At the HISS level, Ga2ZnMgSr (space group I-4m2) (2 GPa) shows a density of states within about 0.2 eV of the Fermi level of 0.363 states/eV per atom.

According to DFT (r2SCAN), PbAlRe (space group I4mm) has a lowest optical phonon at the zone centre (negative if imaginary) of 99.72 cm⁻¹.

At the WC level, InGa3N3As (space group P3m1) (on the lattice of InAl3N3As) shows a density of states within about 0.2 eV of the Fermi level of 0.108 states/eV per atom.

According to DFT-LDA, SnAg4Sb (space group P4/mmm) (+1.5% (110) biaxial strain, out-of-plane dimension fixed) has a computed band gap of 0.00 eV.

According to PET-OMat-S (machine-learned potential), CaAg3Ga2 (space group P6/mmm) has a volume of 20.5 Å³/atom.

According to DFT (PBEsol), YAuAgIn (space group F-43m) has a bulk modulus of 99 GPa.

According to GFN1-xTB (tight binding), Al4GaP5 (space group I-4) has a volume of 21.6 Å³/atom.

According to PET-OMat-S (machine-learned potential), Zn2STe (space group P3m1) (uniaxial strain ε = +1.5% along [0001]) has an energy relative to the unstrained cell of 1.486 meV/atom and a uniaxial stress, positive in tension of 1.329 GPa.

According to DFT (r2SCAN), Ga4P3Sb (space group I-42m) (in the In4P3Sb lattice) has a mean distance to the nearest neighbour of 2.592 Å and a mean distance from the Ga site to its 4 nearest neighbours of 2.629 Å.

According to DFT (r2SCAN), TiTlAuAg2Se4 (space group P-42m) has a hole mass (harmonic mean over directions) of 0.547 m_e.

At the hybrid DFT (HSE06) level, MgZn3TeSe3 (space group Pm) shows a mean distance from the Mg site to its 4 nearest neighbours of 2.610 Å.

At the DFT (r2SCAN) level, W2TaMo3 (space group Cmm2) shows a computed band gap of 0.00 eV.

At the PET-MAD-S 1.6 (machine-learned potential) level, In2PSb (space group P3m1) (remark: without LO-TO splitting) shows a highest zone-center phonon of 320 cm-1.

According to DFT (r2SCAN), RhPtB2 (space group I-4m2) (1.5 GPa) (remark: without LO-TO splitting) has a highest zone-center phonon of 815 cm-1.

At the HSE06+D3(BJ) level, Ta4Zr4Se3S (space group I4mm) shows a density of states within about 0.4 eV of the Fermi level of 0.371 states/eV per atom.

At the hybrid DFT (HSE06) level, WMgSr2O6 (space group P-1) shows a computed band gap of 4.50 eV. As measured, WMgSr2O6 (I4/m) has an optical gap of 3.6 eV (at room temperature, from the onset of optical absorption).

At the DFT (PBEsol) level, ZnCdMg2S4 (space group R3m) shows a shear modulus (Hill average) of 44.45 GPa, a Young's modulus (Hill average) of 113.4 GPa, an elastic constant C11 of 140.5 GPa, an elastic constant C12 of 59.10 GPa and an elastic constant C13 of 51.89 GPa.

At the hybrid DFT (HSE06) level, AlCo2Si2 (space group P-3m1) shows a volume of 11.9 Å³/atom.

According to SCAN, AlCdAsSe (space group R3m) ((0001) plane strained biaxially by -3%) has an energy relative to the unstrained cell of 17.07 meV/atom and a mean in-plane stress, positive in tension of -3.717 GPa.

At the SevenNet-l3i5+D3(BJ) (machine-learned potential) level, SnSe2 (space group C222_1) shows a volume of 34.2 Å³/atom. In the lab, SnSe2 (P-3m1) shows a volume of 25.64 Å³/atom (diffraction).

According to DFT (r2SCAN), Ti4Ru (space group I4/m) has a formation energy of -0.35 eV/atom.

At the hybrid DFT (HSE06) level, CuYS2 (space group P3m1) (remark: without LO-TO splitting) shows a highest zone-center phonon of 334 cm-1.

According to DFT (r2SCAN), AlIn3O6 (space group R-3) (remark: doubtful) has a hole mass (harmonic mean over directions) of 4.058 m_e.

According to DFT (PBEsol), TiTa2Ge6 (space group C222) has a volume of 15.7 Å³/atom.

At the hybrid DFT (HSE06) level, Li2Ta2SeS3 (space group P3m1) shows a computed band gap of 1.12 eV.

At the MACE-MPA-0 (machine-learned potential) level, RhCu2Zn3 (space group P4/mmm) shows an elastic constant C44 of 78.90 GPa, a Poisson's ratio (Hill average) of 0.336, a longitudinal speed of sound in a polycrystal of 4.617 km/s, a transverse speed of sound in a polycrystal of 2.297 km/s and an elastic Debye temperature of 323.9 K.

At the DFT (r2SCAN) level, VTi2C2Si (space group P3m1) shows a volume of 11.4 Å³/atom.

According to hybrid DFT (HSE06), MoZrSi2 (space group P2_1/m) has a computed band gap of 0.00 eV.

At the DFT (r2SCAN) level, Al6Rh3Ni (space group Amm2) shows a volume of 13.4 Å³/atom.

According to hybrid DFT (HSE06), Sr3SiO (space group Imma) has a computed smallest direct gap of 0.556 eV. Measurements on Sr3SiO (Pnma) find a band gap of 0.84 eV (powder, diffuse reflectance).

At the DFT-LDA level, Y2AsSe (space group Pmmn) shows a volume of 22.8 Å³/atom.

According to vdW-DF-C09, BiIrTi (space group F-43m) (2 GPa) has a lowest optical phonon at the zone centre (negative if imaginary) of 170.1 cm⁻¹.